{"formula": "SrY2Se2S2", "sg": "P2/m", "case": "1 + 1 superlattice", "xc": "PET-MAD-S 1.6+D3(BJ) (machine-learned potential)", "V/N [Å³ per atom]": 28.4}
{"formula": "AlAuPt", "sg": "Cmme", "case": "m/n superlattice, m = 2, n = 2", "xc": "r²SCAN", "V/N [Å³ per atom]": 15.5}
{"formula": "ordered AlSb0.5As0.5", "sg": "P-3m1", "case": "m/n superlattice, m = 2, n = 2", "xc": "PET-OMAD-S (machine-learned potential)", "V/N [Å³ per atom]": 20.4}
{"formula": "Mn2Al4GaGe", "sg": "P-6m2", "case": "1 + 1 superlattice", "xc": "GGA-PBEsol", "V/N [Å³ per atom]": 14.3}
{"formula": "anatase-type ZrO2", "sg": "I41/amd", "xc": "PBEsol+U", "V/N [Å³ per atom]": 14.3, "measured": "ZrO2 (P21/c): volume 11.73 Å³/atom (298 K, diffraction)"}
{"formula": "SrNa2SeS", "sg": "P3m1", "case": "m/n superlattice, m = 3, n = 3", "xc": "PET-OMat-S (machine-learned potential)", "V/N [Å³ per atom]": 26.7}
{"formula": "RhMnAu2S4", "sg": "P2/c", "case": "m/n superlattice, m = 2, n = 2", "xc": "GGA-PBEsol", "V/N [Å³ per atom]": 17.3}
{"formula": "Fe2GaGe", "sg": "Fm-3m", "xc": "MACE-MPA-0 (machine-learned potential)", "V/N [Å³ per atom]": 12.1}
{"formula": "Zr8TeSe2S", "sg": "Cm", "case": "1 + 1 superlattice", "xc": "HSE", "V/N [Å³ per atom]": 21.9}
{"formula": "MgCo2In", "sg": "P4/mmm", "xc": "GGA-PBEsol", "V/N [Å³ per atom]": 13.8}
{"formula": "HfRh2AsP", "sg": "P-3m1", "case": "2 + 2 superlattice", "xc": "PET-OMat-S (machine-learned potential)", "V/N [Å³ per atom]": 16.6}
{"formula": "GaAlPt2Rh", "sg": "Cmmm", "case": "m/n superlattice, m = 1, n = 1", "xc": "GGA-PBEsol", "V/N [Å³ per atom]": 14.4}
{"formula": "Ti4ZnRh", "sg": "P4/mmm", "case": "1 + 1 superlattice", "xc": "PET-MAD-S 1.6 (machine-learned potential)", "V/N [Å³ per atom]": 15.7}
{"formula": "WTaS4", "sg": "R3m", "case": "m/n superlattice, m = 2, n = 2", "xc": "rVV10", "V/N [Å³ per atom]": 19.2}
{"formula": "AlAu", "sg": "P21/m", "xc": "GGA-PBEsol", "V/N [Å³ per atom]": 16.9}
{"formula": "ordered Ba0.5Sr0.5C2", "sg": "Cm", "case": "m/n superlattice, m = 1, n = 1", "xc": "HSE", "V/N [Å³ per atom]": 21.3}
{"formula": "TaNbCo", "sg": "P4/nbm", "case": "2 + 2 superlattice", "xc": "GGA-PBEsol", "V/N [Å³ per atom]": 15.1}
{"formula": "Au3Pt", "sg": "R-3m", "xc": "GGA-PBEsol", "V/N [Å³ per atom]": 16.4}
{"formula": "Ag4Pb2Se3S3", "sg": "Cm", "case": "1 + 1 superlattice", "xc": "r²SCAN", "V/N [Å³ per atom]": 27.1}
{"formula": "ordered Ta0.5Nb0.5N", "sg": "Pmm2", "case": "m/n superlattice, m = 2, n = 2", "xc": "GGA-PBEsol", "V/N [Å³ per atom]": 11.2}
{"formula": "InCuPtZr", "sg": "P42/mmc", "xc": "optPBE-vdW", "V/N [Å³ per atom]": 17.9}
{"formula": "Pd6SeS", "sg": "C2/m", "case": "2 + 2 superlattice", "xc": "r2SCAN+SOC", "V/N [Å³ per atom]": 16.3}
{"formula": "Cr2C", "sg": "I4/mcm", "xc": "r²SCAN", "V/N [Å³ per atom]": 8.9}
{"formula": "ordered Zr0.5Ti0.5Ir3", "sg": "R-3m", "case": "m/n superlattice, m = 2, n = 2", "xc": "r²SCAN", "V/N [Å³ per atom]": 15.0}